## La3Bi2Se, (10-10) film, about 12 Å thick (on the ordered crystal's own axes), with Mo for the outermost Bi
DFT (PBEsol) results
magnetic moment: 0.10 μ_B/atom

## trigonal Pt<sub>3</sub>Cu<sub>2</sub> (space group P-3m1), Zn substitutional on Cu (Zn<sub>Cu</sub>), 1/14 substitution
PET-OMat-S (machine-learned potential) results
ΔE<sub>sub</sub>: -0.80 eV

## triclinic Sb<sub>2</sub>InS<sub>4</sub>Cl (space group P-1)
DFT (PBEsol) results
remark: doubtful
volume per atom: 21.8 Å³ per atom
observed: Sb2InS4Cl (C2/m): volume 24.32 Å³/atom (293 K, diffraction)

## monoclinic YbH<sub>2</sub>O<sub>2</sub>Cl (space group P2<sub>1</sub>/m)
DFT (r2SCAN) results
remark: doubtful: the average over energy may be far from the value at the Fermi level itself, and can even change the other way
electronic DOS in a window of about ±0.4 eV centered on the Fermi energy: 2.021 states/eV per atom

## cinnabar-type mercury selenide, S substitutional on Se (S<sub>Se</sub>), 1/12 substitution
DD-PBE0 results
computed maximum bandgap in the neighbourhood of the Fermi energy: 1.403 eV
computed HOMO-LUMO gap: 1.403 eV
observed: undoped HgSe (F-43m): band gap 0.0 eV (zero-gap material)

## rhombohedral GdZnPO (space group R-3m), (11-20) facet, 9.7 Å thick
DFT (PBEsol) results
surface energy γ: 1.04 J/m^2

## Pd<sub>2</sub>AuZn, (110) thin film, roughly 9 Å in thickness, outermost Au sites occupied by Ag
HSE03 results
computed E<sub>g</sub>: 0.00 eV

## orthorhombic V<sub>3</sub>Co<sub>5</sub> (space group Cmmm), neutral Co on the vanadium site (Co<sub>V</sub>) (next to 8 Co and 4 V), 32-atom host supercell
DFT (PBEsol) results
mean outward relaxation of the nearest neighbours around the defect: -0.049 angstrom
maximum host-atom displacement: 0.131 angstrom

## HfTaAu (space group P4/nmm)
mBEEF results
remark: doubtful: it includes the strain energy of another functional's geometry
formation enthalpy: -0.38 eV atom⁻¹

## (100)-oriented SmNi₂Si₂ surface (space group I4/mmm, no. 139), 4.0 Å thick layer
PBEsol+DMFT results
maximum PM-phase persistent d-shell moment: 0.059 Bohr magnetons
maximum instantaneous local moment of a d shell: 0.979 Bohr magnetons
quasi-particle mass in units of the bare band mass: 1.125

## monoclinic ordered RhAs<sub>0.5</sub>Sb<sub>0.5</sub> (space group P2<sub>1</sub>/c)
DFT (PBEsol) results
formation enthalpy: -0.49 eV atom⁻¹

## trigonal La<sub>2</sub>GeBr<sub>2</sub> (space group P-3m1), Sn substitutional on Ge (Sn<sub>Ge</sub>), 1/7 substitution
r2SCAN+D3(BJ) results
a: 4.440 angstrom
c lattice constant: 9.866 angstrom
average distance from the impurity site to the 6 nearest atoms: 3.169 angstrom
ΔV<sub>atom</sub>/V<sub>atom</sub>: 0.845 %